Q: What does r2SCAN+rVV10 give for RbCuPuTe$_{3}$ [Cmcm, orthorhombic]?
A: The formation enthalpy is -1.00 eV/atom.

Q: What does r2SCAN+rVV10 give for C$_{11}$H$_{15}$BF$_{2}$ [P-1, triclinic]?
A: The F 2p PDOS per atom integrated over occupied states is 5.5 and the DOS-weighted average of E − E$_{VBM}$ over occupied F 2p states is -6.71 eV.

Q: What does r²SCAN give for YAuGa [Imm2, orthorhombic]?
A: The G-modulus is 54.6 GPa, the elastic modulus is 139 GPa, the Poisson coefficient is 0.27, the ρ$_{calc}$ is 9.56 g/cm³, the incompressibility K is 98.3 GPa and the universal anisotropy is 0.14.

Task: estimate the r²SCAN result for CaPt$_{5}$ [P6/mmm, hexagonal].
Answer: D(E$_{F}$) with spin-orbit interaction 0.49 per eV per atom and SOC-corrected cohesive energy 5.20 eV/atom

Q: What does r²SCAN give for LaBe$_{13}$ [Fm-3c, cubic] (remark: metallic, and in good metals electrons carry most of the heat)?
A: The bulk/shear modulus ratio is 0.90, the longitudinal sound velocity is 9.39 km s⁻¹, the shear-wave speed c$_{s}$ is 6.28 km s⁻¹, the Debye-averaged speed of sound is 6.86 km s⁻¹, the characteristic Debye temperature Θ is 946 K and the minimum phonon thermal conductivity is 2.6 W m-1 K-1.
Experiment gives it a Debye temperature of 950 K (roughly, from the low-temperature heat capacity, on a single crystal).

Q: What does r2SCAN+rVV10 give for HfTe [P4/nmm, tetragonal]?
A: The N(E$_{F}$) is 0.56 per eV per atom.

Q: What does r²SCAN give for TiCoPd [C2/m, monoclinic]?
A: The highest spin moment in any atom-centred sphere is 1.65 μB.

Task: estimate the r²SCAN result for La$_{3}$Mg$_{3}$AuTl$_{2}$ [P-62m, hexagonal].
Answer: average QTAIM atomic volume of La 26.0 Å^3, average QTAIM atomic volume of Mg 10.6 Å^3, average QTAIM atomic volume of Au 49.2 Å^3 and average QTAIM atomic volume of Tl 44.8 Å^3

Task: estimate the r²SCAN result for SrIn2F6 [C2/c] (remark: elastically unstable).
Answer: ρ$_{calc}$ 3.91 g/cm³

Task: estimate the r²SCAN result for Y$_{2}$RhPt [P4/mmm, tetragonal].
Answer: Y 4d PDOS per atom integrated over occupied states 2.0, centre of gravity of the occupied Y 4d states with respect to the Fermi energy -2.84 eV, Rh 4d PDOS per atom integrated over occupied states 8.4, centre of gravity of the occupied Rh 4d states with respect to the Fermi energy -2.41 eV, Pt 5d PDOS per atom integrated over occupied states 9.0 and centre of gravity of the occupied Pt 5d states with respect to the Fermi energy -3.67 eV

Task: estimate the HSE result for Ga$_{2}$AmSe$_{4}$ [Cccm, orthorhombic].
Answer: calculated VBM–CBM gap 1.22 eV

Q: What does r²SCAN give for MgPt$_{6}$Sb [Fm-3m, cubic]?
A: The average QTAIM atomic volume of Mg is 5.1 Å^3, the average QTAIM atomic volume of Pt is 17.9 Å^3 and the average QTAIM atomic volume of Sb is 14.2 Å^3.

Q: What does r²SCAN give for ErCmS$_{3}$ [Cmcm, orthorhombic]?
A: The electron effective mass m* is 0.58 m_0.

Q: What does r2SCAN+rVV10 give for La$_{2}$OSe$_{2}$ [Cmc2$_{1}$, orthorhombic]?
A: The La 5d PDOS per atom integrated over occupied states is 1.5, the DOS-weighted average of E − E$_{VBM}$ over occupied La 5d states is -2.29 eV, the La 4f PDOS per atom integrated over occupied states is 0.2, the DOS-weighted average of E − E$_{VBM}$ over occupied La 4f states is -1.29 eV, the O 2p PDOS per atom integrated over occupied states is 4.7 and the DOS-weighted average of E − E$_{VBM}$ over occupied O 2p states is -2.21 eV.

Q: What does r2SCAN+rVV10 give for C10H2Ag4O8 [P21/c]?
A: The effective hole mass m$_{h}$ parallel to [101] is 1.2 m_0, the hole effective mass along b is 3.9 m_0 and the hole effective mass along a direction 12° from [10−1] is 5.8 m_0.

Q: What does r²SCAN give for Ba3CaZn3 [Cmcm]?
A: The real dielectric function ε$_{1}$(633 nm) is -8.8 and the absorptive part ε$_{2}$ of the complex permittivity for 633 nm light is 9.2.